Simulation summary

compound, space group, system, expt., method, remark, result
MnFe2Co, P-6m2, -, -, DFT-PBE, doubtful, formation energy 0.05 eV per atom
Ga2NP, P3m1, uniaxially strained by -1.5% along [11-20], -, DFT-PBE, -, atomic volume 16.0 A^3/atom
Cu2LiP2, I4/mmm, -, volume = 14.43 Å³/atom (diffraction), DFT-PBEsol, -, atomic volume 13.9 A^3/atom
V2Sn3S8Se2, P3m1, +1.5% biaxial strain in the (0001) plane, -, PBE+D3(BJ), -, a-axis length 3.611 angstrom; length of lattice vector c 27.88 angstrom; ρ_calc 4.603 g/cm³; mean distance to the closest neighbouring atom 2.529 angstrom; minimum first-shell coordination distance d_min of Sn 2.565 angstrom; longest Sn bond length in the first coordination shell 2.670 angstrom
Ga4In2P5As, Cm, uniaxially strained by -1.2% along [100], -, HSE06@PBE, -, computed bandgap 1.42 eV
PrN, Fm-3m, +1% biaxial strain in the (001) plane, unstrained PrN (Fm-3m): volume = 17.12 Å³/atom (diffraction), DFT-PBEsol, -, atomic volume 15.6 A^3/atom
IrTiBr6, C2/c, -, -, PET-OMat-S+D3(BJ) (machine-learned potential), -, atomic volume 26.3 A^3/atom
cubic HfO2, -, -, "HfO2 (phase not stated): formation enthalpy = -271.5 kcal/mol, or -3.924 eV/atom (298 K)", SevenNet-0 (machine-learned potential), -, formation energy -3.51 eV per atom
MoHfN2, P4/mmm, -, -, DFT-PBEsol, -, ρ_calc 11.80 g/cm³; mean distance to the closest neighbouring atom 2.144 angstrom; a-axis length 3.116 angstrom; length of lattice vector c 13.15 angstrom; mean distance between the molybdenum site and the 6 closest atoms 2.187 angstrom
GeO2, C2221, "biaxial ε_∥ = +2%, (001) plane", -, DFT (r2SCAN), doubtful, orientationally averaged effective hole mass (harmonic average) 4.118 m_0
Sr2RuSnO6, I4/m, -, -, DFT-PBE, not the ground state, "near-Fermi-level density of states (DOS, window half-width ≈ 0.2 eV) 0.423 states/eV per atom; spin polarization near the Fermi level -99.67 %"
AlMn2P, P21, -, -, PET-OMat-S (machine-learned potential), -, lowest optical phonon frequency at Γ (imaginary shown as negative) 162.5 1/cm
W4S3Se5, P3m1, P3m1 order with 25% unlike pairs, -, DFT (LDA), doubtful: it includes the strain energy of another functional's geometry, formation energy -0.76 eV per atom
HgCdSTe, P3m1, "+1% strain along [0001], no Poisson relaxation", -, PBEsol+D3, -, lowest optical phonon frequency at Γ (imaginary shown as negative) 15.86 1/cm
Sn2Si4C3Ge3, Cm, "biaxial ε_∥ = +1.2%, (010) plane", -, DFT (r2SCAN), -, a-axis length 19.33 angstrom; lattice constant b 3.544 angstrom; length of lattice vector c 6.093 angstrom; ρ_calc 4.805 g/cm³; mean distance to the closest neighbouring atom 2.098 angstrom; minimum first-shell coordination distance d_min of C 1.912 angstrom
ZnCd3Te2Se2, Cmm2, "(010) biaxial strain, ε_∥ = +1%, ε_⊥ = 0", -, DFT-PBE, -, orientationally averaged effective hole mass (harmonic average) 0.133 m_0; strain energy per atom 1.454 meV/atom; ⟨σ_∥⟩ (tension positive) 0.917 GPa
fcc Pd, -, -, bulk modulus = 180.8 GPa (fcc), DFT-PBE, -, bulk modulus 168 GPa
Mo3Ti, R-3m, -, -, EAM (force field), -, atomic volume 16.0 A^3/atom
zincblende ZnS, -, -, volume = 19.09 Å³/atom (diffraction), DFT-PBE, -, atomic volume 20.1 A^3/atom
Bi2AlGa, P3m1, uniaxially strained by -4.5% along [0001], -, DFT-PBE, -, "near-Fermi-level density of states (DOS, window half-width ≈ 0.2 eV) 0.067 states/eV per atom; strain energy per atom 16.05 meV/atom; uniaxial normal stress (compression negative) -3.440 GPa"
As2GaAl2N5, R3m, -, -, PET-OMAD-S (machine-learned potential), -, atomic volume 12.7 A^3/atom
Sn4Au2NiPd, P-3m1, -, -, DFT-PBEsol, -, atomic volume 20.0 A^3/atom
SnAgCa2, Amm2, uniaxially strained by -0.8% along [001], -, DFT-PBE, -, "near-Fermi-level density of states (DOS, window half-width ≈ 0.2 eV) 0.497 states/eV per atom"
Hf2ZrTiO8, Pm, -3% biaxial strain in the (001) plane, -, MACE-MPA-0 (machine-learned potential), -, atomic volume 11.3 A^3/atom